At the GGA-PBEsol level, CoSi3Y (I4mm, No. 107) shows an average volume per atom of 15.2 Å3/atom. At the r2SCAN+rVV10 level, BrI2Rb (Pnma, No. 62) shows an average volume per atom of 39.1 Å3/atom. At the r2SCAN+U level, CoFeO4Si (Cc, No. 9) shows an average volume per atom of 11.6 Å3/atom. According to r²SCAN, HfIr2 (P63/mmc, No. 194) has an average volume per atom of 16.5 Å3/atom. According to GGA-PBE, In3Pd2Ti3 (P-62m, No. 189) has an average volume per atom of 18.5 Å3/atom. In experiments on NpRu2 (Fd-3m), the volume is 17.20 Å³/atom (diffraction). At the GGA-PBE level, cubic Laves phase NpRu2 shows an average volume per atom of 17.4 Å3/atom. At the r²SCAN level, AgLi3S2 (P42/mcm, No. 132) shows an average volume per atom of 17.6 Å3/atom. According to r2SCAN+U+rVV10, TlNiBrCl2 (I4/mcm) has an average volume per atom of 23.4 Å3/atom.